DFT results

fluorite-type magnesium fluoride, 4 GPa; PBEsol; volume 9.6 Å³ per atom; vs lab value: MgF2 (P42/mnm) at ambient pressure: volume 10.88 Å³/atom (diffraction)
ordered Ba0.5Sr0.5TiO3 (P4/mmm), uniaxial strain ∥ [001]: +1.5%; rigid-ion Morse (force field); volume 12.5 Å³ per atom
B3Al3N5P (P3m1); r2SCAN; volume 9.5 Å³ per atom
hcp palladium (P6_3/mmc); PBE; volume 15.4 Å³ per atom; vs lab value: Pd (Fm-3m): volume 14.75 Å³/atom (diffraction)
B4N3P (Cm); r2SCAN; volume 7.3 Å³ per atom
ordered Sc0.75Ga0.25N (P-6m2); SevenNet-l3i5 (machine-learned potential); volume 13.0 Å³ per atom
half-Heusler TiFeSb; MACE-MPA-0 (machine-learned potential); volume 17.4 Å³ per atom
SbGaAlN3 (Cc); vdW-DF2; volume 14.7 Å³ per atom